According to r2SCAN, the orthorhombic ordered In0.75Al0.25As (124) surface (Amm2, #38) has an E_surf of 0.62 J/m².
According to r2SCAN+rVV10, the hexagonal AuHg2 (10-12) surface (P6_3/mmc, #194) (remark: perhaps lowered by a distortion) has an E_surf of 0.49 J/m².
At the B3LYP level, triclinic Ca15PtSn16O48 (P1, #1) shows a calculated E_gap of 2.96 eV.
At the B3LYP level, cubic Ni16Si7PoO32 (P-43m, #215) shows a crystallographic density Dx of 5.55 g/cc and a decomposition energy ΔEd (compound minus competing phases) of 44 meV/atom.
At the HSE06 level, trigonal Zn38PdO40 (P3m1, #156) shows a calculated E_gap of 2.45 eV.
According to HSE06, orthorhombic Na2TeO4 (Pbam, #55) has a calculated direct band gap of 3.57 eV, a crystallographic density Dx of 4.49 g/cc and a decomposition energy ΔEd (compound minus competing phases) of 23 meV/atom. In experiments on Na2TeO4 (orthorhombic, Pbcn), the density is 4.28 g/cm³ (measured density).
According to r2SCAN, cubic Ba2AlTaO6 (Fm-3m, #225) has an EST (hole) of 0.31 eV and a self-trapped hole level depth of 1.21 eV.
According to r2SCAN, the (10-17) surface of Sc2HfN (P3m1) has an E_surf of 1.59 J/m².
At the r2SCAN level, the tetragonal Rh2HfGe (101) surface (I4/mmm, #139) shows a vacuum work function of 4.74 eV.
According to r2SCAN+U, rhombohedral CuCrO2 (R-3m, #166) has a crystallographic density Dx of 5.60 g/cc and a decomposition energy ΔEd (compound minus competing phases) of -59 meV/atom.
According to r2SCAN, Rb2SnSi3O9 (P63/m) has an ε_elec from r2SCAN of 2.67.
At the HSE06 level, triclinic Bi4AlGe4O14(AsO4) (P-1, #2) shows a calculated band-gap energy (incl. SOC) of 2.65 eV, a crystallographic density Dx of 5.88 g/cc and a decomposition energy ΔEd (compound minus competing phases) of 53 meV/atom.
According to r2SCAN+rVV10, against HSE06's band edges, lead at the bismuth position (Pb_Bi) in monoclinic SrBi2O4 (C2/m, #12) (remark: relaxed again to a c axis 7% shorter than its try's) has an acceptor level above the VBM of 1.25 eV and a deepest defect energy level (above the VBM or below the CBM, whichever is closer) of 1.25 eV.
According to r2SCAN, monoclinic Na6(BO4)(BO3) (P2_1, #4) has a self-trapped hole level depth of 3.26 eV and an EST (hole) of 1.49 eV.
According to r2SCAN, cubic Tl2Ce2O7 (Fd-3m, #227) has a modulus of rigidity of 40 GPa and a modulus of elasticity of 110 GPa.
At the r2SCAN level, orthorhombic IrAs2 (Fdd2, #43) shows a V/N of 17.7 Å³/atom. When IrAs2 (P21/c) is measured, the volume is 17.34 Å³/atom (diffraction).
According to r2SCAN+rVV10, rhombohedral KBaPdTaO6 (R3m, #160) has a calculated direct band gap of 2.01 eV.
According to r2SCAN+U+rVV10, monoclinic NaNi2AlO6 (Cc, #9) has a V/N of 11.2 Å³/atom.
According to r2SCAN, 6H-SiC (P6_3mc, #186) has a crystallographic density Dx of 3.22 g/cc, a decomposition energy ΔEd (compound minus competing phases) of -294 meV/atom and a cohesive energy of the solid of 6.44 eV per atom. In experiments on it, the density is 3.2 g/cm³ (α (6H)) and the cohesive energy is 1238.6 kJ/mol (6H, 298 K, enthalpy of atomisation from thermochemical data).
According to r2SCAN, against HSE06's band edges, hydrogen at an interstitial site (H_i) in monoclinic Sr2SnSe3 (C2/c, #15) has a donor depth below Ec of 1.39 eV, an acceptor level above the VBM of 0.90 eV, a deepest defect energy level (above the VBM or below the CBM, whichever is closer) of 0.90 eV and an E_f(H_i⁺, EF = E_VBM) of 0.76 eV.
According to r2SCAN, the cubic PtGaSi (110) surface (F-43m, #216) has an E_surf of 1.17 J/m².
At the r2SCAN level, the orthorhombic Th3NiPt2 (130) surface (Cmcm, #63) (spin-unpolarized) shows a vacuum work function of 3.16 eV.
According to r2SCAN+rVV10, tetragonal CsY3N3 (I4/mmm, #139) (spin-unpolarized) has a V/N of 27.5 Å³/atom.
According to r2SCAN, Zn2Al3Sb3Te2 (Cmc21) has an ε_elec from r2SCAN of 9.08.